DFT-r2SCAN run on Re2C (0001) surface [P63/mmc] finished: work function Φ = 5.94 eV
DFT-r2SCAN run on MnTi3B4 (111) surface [Pmmm] finished: work function Φ = 4.32 eV
DFT-r2SCAN run on PbPrNa (11-20) surface [P63/mmc] finished: work function Φ = 3.15 eV
DFT-r2SCAN run on IrRhTb2 (110) surface [Fm-3m] finished: work function Φ = 3.57 eV
DFT-r2SCAN run on InPd2Dy2 (100) surface [P4/mbm] finished: work function Φ = 3.91 eV
DFT-r2SCAN run on Ni3Sn2 [Pnma], (201) surface, no spin finished: work function Φ = 4.67 eV
DFT-r2SCAN run on Ni2HfSb [P63/mmc], (11-20) surface, no spin finished: work function Φ = 4.40 eV
DFT-r2SCAN run on Nb8SrO14 (100) surface [Pbam] finished: work function Φ = 5.20 eV
DFT-r2SCAN run on PrAu2In4 [Pnma], (101) surface finished: work function Φ = 3.68 eV
DFT-r2SCAN run on Cr2BaO4 (010) surface [Pmmn] finished: work function Φ = 1.69 eV
r2SCAN+rVV10 run on Al3AuHf2 (01-15) surface [R-3m] finished: work function Φ = 4.19 eV
DFT-r2SCAN run on Nb3Te (211) surface [Pm-3n] finished: work function Φ = 3.72 eV
DFT-PBEsol run on chalcopyrite ZnGeSb2 (110) surface [I-42d] finished: work function Φ = 4.60 eV
DFT-r2SCAN run on fcc Ir (110) surface [Fm-3m] finished: work function Φ = 5.16 eV [measured: work function 5.42 eV (single crystal, (110) face, recommended value from a review of measurements)]
DFT-r2SCAN run on ZnAgCa (210) surface [Pnma] finished: work function Φ = 3.16 eV
DFT-r2SCAN run on CeV2O5 [Pbam], (121) surface finished: work function Φ = 3.88 eV